Simulation summary

crystal  space group  system  theory  remark  result  experiment
VPd  P4/mmm, no. 123  -  DFT-HSE06  -  bulk modulus B0 220 GPa  -
GaAl3Sb3As  Pmm2, no. 25  -  PET-MAD-S 1.6 (machine-learned potential)  -  longitudinal sound speed in the polycrystalline material 4.614 km/s; transverse elastic wave velocity in the polycrystal 2.618 km/s; Debye temperature ΘD from the average sound velocity 286.4 K  -
Ag2In2SeS3  Pm, no. 6  -  PET-OMat-S (machine-learned potential)  -  Hill-averaged shear modulus GH 12.49 GPa; VRH Young's modulus 33.38 GPa; largest normal-mode wavenumber at the simulation cell's Brillouin-zone center 332.0 cm-1; ΔH_mix relative to AgInS2 (Pmn21) and AgInSe2 (Pmn21) -1.955 meV/atom; VRH Poisson's ratio 0.337; longitudinal sound speed in the polycrystalline material 3.235 km/s  -
bronze-phase TiO2  -  +2.25% shear strain between [001] and [010]  DFT-r2SCAN  without LO-TO splitting  highest Γ-point phonon frequency 850 cm-1  TiO2 (C2/m): highest zone-centre phonon 857 cm⁻¹ (nanostructure, Raman spectroscopy)
rock salt GaN  -  -1% biaxial strain in the (111) plane  DFT (LDA)  -  mean atomic volume 9.2 Å³/atom  unstrained GaN (P63mc): volume 11.52 Å³/atom (diffraction)
ScTiZr6Cu4  I4mm, no. 107  +2.4% biaxial strain in the (001) plane, other dimensions held  DFT-r2SCAN  -  lowest zone-center optical phonon frequency (negative if imaginary) 59.94 cm-1  -
Mg4ZnSSe4  R3m, no. 160  -  MACE-MPA-0 (machine-learned potential)  -  bulk modulus B0 50 GPa  -
InCu  P63/mmc  -  MACE-MPA-0 (machine-learned potential)  -  formation energy from the elements 0.04 eV per atom  -
BaNi2P2  I4/mmm, no. 139  -  HSE12  doubtful: it relaxed to a cell whose proportions differ from the given one's by over 8%  mean atomic volume 18.5 Å³/atom  -
TiNBr  R-3m, no. 166  -2% uniaxial strain along [11-20]  r²SCAN+D3(BJ)  -  E(ε) − E(0) 3.006 meV/atom; uniaxial tensile stress (negative in compression) -3.031 GPa  -
SrNi2F6  P-31m, no. 162  -  PET-OMat-S (machine-learned potential)  -  bulk modulus B0 71 GPa  -
CrCoNi3  Cm, no. 8  -  DFT-r2SCAN  doubtful: the cells may be in different spin or electronic states, so their differences needn't come from the stated change  net spin moment 1.05 μB per atom  -
VAu  P4/nmm  at 4 GPa  DFT-r2SCAN  -  unit-cell parameter a 3.174 Å; length of lattice vector c 6.020 Å; crystal density 13.58 g/cm^3; mean nearest-neighbour distance 2.652 Å; minimum distance from V to its nearest neighbors 2.614 Å; maximum first-shell V–neighbour separation r_max 2.823 Å  -
BaCdOSe  P63mc, no. 186  +1.5% biaxial strain in the (0001) plane, other dimensions held  DFT-PBEsol  -  calculated lowest direct bandgap 1.487 eV  -
InB4N5  Imm2  -  vdW-DF-cx  -  calculated lowest direct bandgap 2.131 eV  -
MgPtIn  F-43m  -  PET-OMat-S (machine-learned potential)  -  Hill-averaged shear modulus GH 16.55 GPa; VRH Young's modulus 46.48 GPa; c11 107.4 GPa; c12 67.22 GPa; c44 14.55 GPa; VRH Poisson's ratio 0.404  -
MgScNO  P4/mmm, no. 123  -  PET-OMAD-S (machine-learned potential)  -  lowest zone-center optical phonon frequency (negative if imaginary) 249.5 cm-1; orientation-averaged phonon thermal conductivity at 300 K 23.24 W m-1 K-1; basal-plane (⊥ c) lattice thermal conductivity at T = 300 K 24.03 W m-1 K-1; c-axis lattice thermal conductivity at 300 K 21.66 W m-1 K-1; isotopically pure lattice thermal conductivity κ_pure at 300 K, averaged over x, y and z 23.88 W m-1 K-1  -
Ag2Cu2TiSe4  I-42m  -  DFT-HSE06  -  calculated E_gap 2.17 eV  -
Li3AgCl4  R3m  +2% biaxial strain in the (0001) plane, other dimensions held  evGW@r²SCAN  -  calculated E_gap 6.00 eV  -
Na2InSbBr6  R3, no. 146  -  MACE-MPA-0 (machine-learned potential)  -  c44 6.36 GPa; largest normal-mode wavenumber at the simulation cell's Brillouin-zone center 163.4 cm-1; VRH Poisson's ratio 0.355; longitudinal sound speed in the polycrystalline material 2.477 km/s; transverse elastic wave velocity in the polycrystal 1.175 km/s; Debye temperature ΘD from the average sound velocity 120.0 K  -
Ca3ZnO4  Cmmm  -0.8% uniaxial strain along [001]  DFT-PBEsol  -  mean atomic volume 12.5 Å³/atom  -
Ta4GeSiN2  P-6m2  on the lattice of V4GeSiN2  DFT-r2SCAN  -  mean nearest-neighbour distance 2.181 Å; mean distance between the tantalum site and the 3 closest atoms 2.083 Å  -
LaThN2I  P21/m, no. 11  at 3 GPa  DFT-PBEsol  -  lowest zone-center optical phonon frequency (negative if imaginary) 47.86 cm-1  -
Li2O  Fm-3m  +0.8% biaxial strain in the (110) plane  AM05  -  static k value 7.8  unstrained Li2O (Fm-3m): static permittivity 8.1 (single crystal, 298 K)
ZrMoSiGe  Pmm2, no. 25  -  DFT-PBEsol  without LO-TO splitting  highest Γ-point phonon frequency 375 cm-1  -
Au2AgSn  P4/mmm, no. 123  -  DFT-PBEsol  -  lowest zone-center optical phonon frequency (negative if imaginary) 59.88 cm-1; 300 K lattice-scattering resistivity in the basal plane 11.15 μΩ-cm; ρph(300 K) along c 11.69 μΩ-cm; λep 0.467; electronic mean free path ℓ at 300 K 10.99 nm  -
KNa2BiBr6  R3, no. 146  -  HISS  -  mean atomic volume 34.2 Å³/atom  -
Ca3Sn2PbTe6  C2/m, no. 12  -  DFT-PBEsol  -  lowest zone-center optical phonon frequency (negative if imaginary) 29.02 cm-1  -
In4P3Bi  Amm2, no. 38  -  DFT (LDA)  -  mean atomic volume 27.6 Å³/atom  -
In2Al3As3Bi2  Imm2  -  DFT-r2SCAN  without LO-TO splitting  highest Γ-point phonon frequency 341 cm-1  -
Nb3Ge5As  C2, no. 5  -  DFT (LDA)  -  electronic density of states near the Fermi level (within about 0.2 eV) 0.350 states/eV per atom  -
AgBi3S6  P-1, no. 2  -  DFT-r2SCAN  -  unit-cell parameter a 4.219 Å; lattice constant b 6.952 Å; length of lattice vector c 8.782 Å; crystal density 6.210 g/cm^3; mean nearest-neighbour distance 2.581 Å; minimum distance from S to its nearest neighbors 2.402 Å  -